| Compound | Symmetry | Case | Method | Remark | Result | experiment |
|---|---|---|---|---|---|---|
| potassium trisulfide | Cmc2$_{1}$ | - | SevenNet-l3i5 (machine-learned potential) | - | volume 28.5 Å3/atom | volume = 27.08 Å³/atom (diffraction) |
| TiSnSe$_{4}$ | - | Sb-for-Sn substitution in a sheet, doped with 25% antimony | PBEsol | - | electronic density of states near the Fermi level (within about 0.4 eV) 0.284 states/eV per atom | - |
| Sn2PbGe5Te2Se6 | Cm | - | rVV10 | - | average electron effective mass 0.28 m_0 | - |
| rubidium hexafluoroarsenate | R$\bar{3}$ | (11$\bar{2}$0) facet, film thickness 11.7 Å | HSE03 | - | computed band gap 7.03 eV | - |
| Bi2Te3 | R-3m | - | PBEsol+D3 | - | computed minimum vertical band gap 0.178 eV | smallest direct gap = 0.18 eV |
| FeCo$_{2}$ | P$\bar{3}$m1 | (0001) facet, film thickness 18.5 Å | PW91 | - | computed band gap 0.00 eV | - |
| tungsten trioxide | Im$\bar{3}$ | - | PBE | - | a-axis lattice constant 7.668 angstrom | - |
| YBiAlGaO$_{6}$ | R3 | - | PBEsol | - | volume 11.0 Å3/atom | - |
| TiNbB$_{4}$ | P$\bar{3}$m1 | - | PBEsol | - | electronic density of states near the Fermi level (within about 0.4 eV) 0.249 states/eV per atom | - |
| molybdenum disulfide | - | neutral vacancy on the S sublattice in a sheet, with +1.2% equibiaxial in-plane strain applied to a 36-atom cell | LDA | - | CBM depth below vacuum 4.98 eV | - |
| NiZnS$_{4}$ | P2$_{1}$/c | - | PBEsol | - | E$_{f}$ -0.38 eV atom⁻¹ | - |
| zirconia | - | (100)-oriented slab, ca. 9 Å thick, outermost zirconium exchanged for hafnium | HSE03 | - | computed band gap 4.24 eV | - |
| tricobalt boride | Pnma | (001) facet, film thickness 8.7 Å | PBEsol | - | surface energy 3.06 J/m² | - |
| TiTaSi4 | P21/m | Bi substituting for Si (site 2 of 4), 12.5% Bi | PBEsol | - | electronic density of states near the Fermi level (within about 0.4 eV) 0.473 states/eV per atom | - |
| CsKTeCl$_{6}$ | F$\bar{4}$3m | neutral vacancy on the Cl sublattice, 36 atoms per supercell | LDA | doubtful | net μ$_{spin}$ per cell 1 μ_B | - |
| GeSb$_{2}$Se$_{4}$ | - | isolated sheet | vdW-DF-C09 | doubtful | CBM depth below vacuum 4.86 eV | - |
| Pt$_{3}$Au | Pm$\bar{3}$m | - | PBEsol | doubtful | enthalpy of mixing ΔH$_{mix}$ with respect to pure Fm$\bar{3}$m platinum and Fm$\bar{3}$m gold 60.94 meV/atom | - |
| Sn$_{2}$ZrPtS$_{4}$Se$_{4}$ | - | neutral Sn antisite on the Se site (next to 2 Sn and 1 Zr) in a sheet, 36-atom supercell, elemental reference states | PET-OMAD-S+D3(BJ) (machine-learned potential) | - | formation energy E$_{f}$ 1.33 eV | - |
| SnAsSe$_{3}$ | R$\bar{3}$ | isolated sheet, layer count 1 | rev-vdW-DF2 | - | IP 5.46 eV | - |
| HfZr$_{3}$O$_{8}$ | Pmm2 | neutral vacancy on the O sublattice (site 1 of 6), 24 atoms per supercell | PBE | - | maximum host-atom displacement 0.129 angstrom | - |
| ZrTi$_{2}$N$_{3}$ | I4/mmm | (110) facet, film thickness 8.7 Å | r2SCAN | - | work function φ 2.30 eV | - |
| rock-salt hafnium nitride | Fm$\bar{3}$m | (001) facet, film thickness 4.5 Å | PBE+rVV10L | - | work function φ 3.04 eV | HfN (Fm-3m): work function = 3.7 eV |
| Y$_{3}$Sc$_{2}$AlN$_{6}$ | P3m1 | - | MACE-MPA-0 (machine-learned potential) | - | Voigt–Reuss–Hill shear modulus 117.0 GPa; polycrystalline Young's modulus (Hill) 290.3 GPa; elastic stiffness coefficient c$_{11}$ 351.5 GPa; elastic stiffness coefficient c$_{12}$ 119.6 GPa; elastic stiffness coefficient c$_{13}$ 89.12 GPa; elastic stiffness coefficient c$_{33}$ 380.8 GPa | - |
| Cd4TeSSe2 | #8 | - | PBE | doubtful: the gap is so narrow that the bands may be inverted | average electron effective mass 0.06 m_0 | - |